Simulation summary

1. protoenstatite (magnesium metasilicate), (010) biaxial strain, ε = -1.5%: MACE-MPA-0 (machine-learned potential) atomic volume 11.0 Å^3/atom [observed: unstrained MgSiO3 (Pbcn): volume 10.75 Å³/atom (diffraction)]
2. Ga3PAsSb (P3m1): DFT-PBEsol atomic volume 23.7 Å^3/atom
3. TiMo2 (Fmmm): DFT-PBE atomic volume 15.9 Å^3/atom
4. rock-salt GaTe (Fm-3m): DFT (LDA) atomic volume 24.1 Å^3/atom [observed: GaTe (C2/m): volume 29.94 Å³/atom (diffraction)]
5. VGe3 (Pm-3n), uniaxially strained by +0.75% along [111]: DFT-PBEsol atomic volume 15.8 Å^3/atom
6. SnSiO4 (I-4m2): rigid-ion Morse (force field) atomic volume 11.1 Å^3/atom
7. ScGaN2 (P-3m1): DFT (LDA) atomic volume 10.1 Å^3/atom
8. HfNbO4 (R-3m): DFT-r2SCAN atomic volume 10.5 Å^3/atom
9. ScAlO3 (Imma): DFT-r2SCAN atomic volume 9.5 Å^3/atom [observed: ScAlO3 (Pnma): volume 9.30 Å³/atom (293 K, diffraction)]
10. ScBiIn2O6 (P-3m1): DFT-PBEsol atomic volume 14.0 Å^3/atom
11. calcium difluoride (Fm-3m), uniaxially strained by -1.5% along [110]: DFT-PBE atomic volume 13.9 Å^3/atom [observed: unstrained CaF2 (Fm-3m): volume 13.59 Å³/atom (298 K, diffraction)]
12. HfTi5C3N3 (Cm): PET-MAD-S 1.6 (machine-learned potential) atomic volume 10.2 Å^3/atom